Computed values

Compound; Space group; Case; Theory; Remark; Theoretical E_gap [eV]; expt.
ordered Ba0.5Sr0.5Al2S4; C222, orthorhombic; +2% biaxial strain in the (100) plane; TPSSh; -; 4.8; -
Mg2AsN3; Cmc2_1, orthorhombic; +2.25% shear strain between [100] and [001]; HSE06; -; 4.1; -
Mo2Ir; Cmcm; -; N12; -; 0.0; -
LuCuO3; Pbcm, orthorhombic; +0.75% shear strain between [010] and [001]; HSE06; -; 2.3; -
NbTe2; P-6m2; -2% uniaxial strain along [1-100]; HSE06+D3(BJ); -; 0.0; unstrained NbTe2 (phase not stated): band gap 0 eV (metallic, no gap)
Sr12Si3GeO4; Pm; -1.5% uniaxial strain along [001]; HSE06; -; 0.8; -
TaNbSn4; I422; +3% biaxial strain in the (110) plane; HSE12s; -; 0.0; -
BeZnSi2As4; I-4, tetragonal; -; PBEsol; -; 1.0; -
CuAlSSe; I212121; +2% biaxial strain in the (010) plane; r2SCAN; -; 1.8; -
ordered Hg0.375Zn0.625S0.625Se0.375; P3m1, trigonal; -0.5% biaxial strain in the (0001) plane; HSE06; -; 0.7; -
NaCl3 (sodium trichloride); R-3m, rhombohedral; +1% uniaxial strain along [1-100], other dimensions held; DSH; -; 5.4; -
MgGeZnSe3; P3m1, trigonal; at 1 GPa; SCAN+rVV10; -; 0.2; -
NbTaCo10; P312; at 1.5 GPa; TM; -; 0.0; -
HfNbZr2Ti4As4; Amm2, orthorhombic; -; HSE06; -; 0.0; -
TaMoCo3Cu; R3m; -; HSE06; -; 0.0; -
Fe2NiPtGe8; Immm, orthorhombic; -; PBEsol; -; 0.0; -
NaAu5Zn; I-4m2; on the lattice of SrAu5Zn; PBEsol; -; 0.0; -
WAlO4; Immm; at 20 GPa; PBEsol; -; 0.0; -
VCoGe2; P4/nmm, tetragonal; +0.5% biaxial strain in the (001) plane; r2SCAN; -; 0.0; -
WZ indium monoarsenide; -; +4.5% shear strain between [0001] and [1-100]; r2SCAN0; doubtful; 1.3; InAs (wurtzite, P63mc): band gap 0.44 eV (nanostructure, 300 K, polarized photocurrent spectroscopy)
ordered WS0.5Se0.5Te; P3m1, trigonal; -; evGW@r2SCAN; -; 0.9; -
BaMg2Ag4; I4/mmm, tetragonal; -; TM; -; 0.0; -
K2PdSe2; Cmc21; -; HSE06; -; 2.0; -
Sr2HgSn; P4/mmm, tetragonal; P4/mmm order with 33% unlike pairs; HSE06; -; 0.0; -
Fe2Co2Cu5Au3; Cm, monoclinic; -1% biaxial strain in the (001) plane; HSE06; -; 0.0; -
LaFeCN; P4/nmm, tetragonal; -; MS2; -; 0.0; -
WSe2 (tungsten(IV) selenide); P-3m1, trigonal; at 8 GPa; r2SCAN+rVV10; -; 0.0; WSe2 (2H) at ambient pressure: band gap 1.2 eV (indirect, bulk, approximate)
SrPdP2O6; R3, rhombohedral; -; DD-PBE0; -; 3.8; -
CAl4Cl6O; R3m, rhombohedral; at 0.5 GPa; LDA; -; 2.3; -
C5H4N2Se2; P2_1/m, monoclinic; -; mBJ; -; 0.0; -
C6H6N2O4S; Cc, monoclinic; -; rVV10; -; 2.5; -
SrCaAs4O8; Cm; -; HSE06+D3(BJ); -; 4.8; -